Calculated properties

1. Cs2S3Si2Te2 (P213): r2SCAN+rVV10 net spin moment 0.0 μB per atom
2. InAlP2 (P-4m2): r2SCAN+rVV10 incompressibility 81 GPa
3. Al4GaNb (P6322): r2SCAN, harmonic r2SCAN frequency of the lowest optical mode at Γ (negative values denote imaginary frequencies) 99 1/cm, highest Γ-point phonon frequency without LO-TO splitting (r2SCAN) 357 1/cm, lowest wavenumber of the cell-doubling phonons calculated with r2SCAN (negative if imaginary) 61 1/cm, most negative vibrational frequency with the r2SCAN meta-GGA (0 if all frequencies are real) 0 1/cm, r²SCAN maximum phonon frequency ω_max 357 1/cm, r2SCAN phonon frequency averaged over all modes 207 1/cm
4. BaC6 (P63/mmc): r²SCAN volume 12 A^3/atom
5. Ga2Ge6Ru2Te3 (P-6m2): r²SCAN calculated band gap 0.0 eV
6. CuInHfSe3 (Cmcm): r2SCAN+rVV10 formation energy -0.9 eV per atom
7. LaRhC (P42/mmc), (101) surface: r²SCAN surface energy per unit area 1.4 J/m²
8. scandium oxysulfide (P-3m1): HSE volume 13 A^3/atom [experiment: Sc2O2S (P63/mmc): volume = 13.43 Å³/atom (diffraction)]
9. Ag2SiTe3 (Cmc21), temperature: 300: r2SCAN+rVV10 c-axis lattice thermal conductivity at 300 K from the Boltzmann transport equation with r2SCAN 0.59 W/m·K
10. BiO4Y (P2/c), (111)-oriented surface: r²SCAN surface energy per unit area 1.0 J/m²
11. Re2Si3 (I4/mmm): vdW-DF-cx mass per unit volume 11.62 g/cm³, formation energy with respect to competing phases 60 meV/atom, density of states at the Fermi level 0.19 per eV per atom
12. Cr2Ge2Ni2O9 (P-3c1), (01-13)-oriented surface: r2SCAN+U (remark: may be polar) surface energy per unit area 1.7 J/m²
13. Be5PoTe4 (I-4), temperature: 300: Boltzmann equation in r2SCAN+rVV10 isotropically averaged lattice contribution to the thermal conductivity at 300 K (vdW-corrected r2SCAN) 33.7 W/m·K, smallest principal value of the lattice thermal conductivity tensor at 300 K from the Boltzmann transport equation with r²SCAN 33.62 W/m·K, κph anisotropy ratio (max/min, 300 K, r2SCAN-BTE) 1.01, mean relative phonon linewidth at 300 K (BTE, r2SCAN) 0.26 %, off-diagonal share of the lattice thermal conductivity at 300 K from r2SCAN Boltzmann transport 0.27 %
14. Br2PTb2 (P-3m1): r²SCAN (remark: 4f moments left out) net spin moment 0.0 μB per atom
15. OsPr4Tl (F-43m): r²SCAN incompressibility 59 GPa
16. Zr3ON3 (I-43m): r²SCAN net spin moment 0.0 μB per atom
17. Ga2Zr (Cmmm): r²SCAN formation energy -0.6 eV per atom
18. ordered W0.5Mo0.5Se2 (P-6m2): HSE06+D3 net spin moment 0.0 μB per atom
19. nickel tantalate (Pbcn): derived from displacements and Berry phases for the dielectric response (r2SCAN) average polar-mode frequency ⟨ω⟩ 118 1/cm
20. Cs2GeNiO4 (Pca21), temperature: 300: Boltzmann equation in r2SCAN+U r2SCAN+U average phonon linewidth-to-frequency ratio at 300 K 11.1 %
21. tetragonal LaC2 (I4/mmm): r2SCAN, quasi-harmonic to first order mean linear thermal expansion coefficient at 300 K from r2SCAN 9.7 10⁻⁶/K, average linear thermal expansion coefficient from 300 to 1000 K calculated with r2SCAN 10.7 10⁻⁶/K, mode-averaged Grüneisen parameter at 300 K calculated with the r²SCAN functional 1.39, (∂P/∂T)_V at 300 K (r2SCAN) 2.65 MPa/K
22. Hf4Zr6Rh9AuSn2Bi8 (P-4): r²SCAN mass per unit volume 10.88 g/cm³, formation energy with respect to competing phases 19 meV/atom, cohesive energy 5.34 eV per atom
23. Ag6Cu2Si2Zn3 (P-43m): r²SCAN net spin moment 0.0 μB per atom
24. Sb2Te (P-3m1), (01-11)-oriented surface: r2SCAN+rVV10 surface energy per unit area 0.3 J/m²